At the r²SCAN level, tetragonal Ca₂O₆SnZr (P4/mmm, tetragonal) (at a pressure of 8 GPa) shows a volume of 12.9 Å³/atom.

According to GGA-PBE, rhombohedral YScO₃ (yttrium orthoscandate) (R32, rhombohedral) has a volume of 13.3 Å³/atom.

At the PET-OMat-S (machine-learned potential) level, TaNb2CN2 (Imm2) (+1% biaxial strain in the (010) plane) shows a volume of 11.4 Å³/atom.

According to GGA-PBEsol, rhombohedral CuIn (R3̄m, rhombohedral) has a volume of 17.3 Å³/atom.

According to GGA-PBE, rhombohedral barium titanium oxide (-1.6% isotropic strain within the (0001) plane) has a volume of 13.1 Å³/atom. Experimentally, unstrained BaTiO3 (R3m) has a volume of 12.84 Å³/atom (diffraction).

According to PBE+D3(BJ), rhombohedral GaInSe₂Te (R3m, rhombohedral) (at a pressure of 3 GPa) has a volume of 23.1 Å³/atom.

At the PET-OMAD-S (machine-learned potential) level, rhombohedral GeO₆SnZn₂ (R3, rhombohedral) shows a volume of 10.4 Å³/atom.

According to RPBE, tetragonal AlGaNi₂ (P4/mmm, tetragonal) has a volume of 12.6 Å³/atom.

At the PET-OMat-S (machine-learned potential) level, rhombohedral FeNi (R3̄m, rhombohedral) (+1% isotropic strain within the (0001) plane) shows a volume of 11.4 Å³/atom. Measurements on unstrained FeNi (P4/mmm) find a volume of 11.49 Å³/atom (diffraction).

According to GGA-PBEsol, ε-Cu₃Sn (Pmmn, orthorhombic) has a volume of 13.8 Å³/atom. When it is measured, the volume is 14.05 Å³/atom (diffraction).

At the GGA-PBEsol level, Co3Pt3Al2 (Fmmm) (no spin) shows a volume of 12.7 Å³/atom.

At the GGA-PBEsol level, rhombohedral Ag₄AsSbSr (R3m, rhombohedral) shows a volume of 21.3 Å³/atom.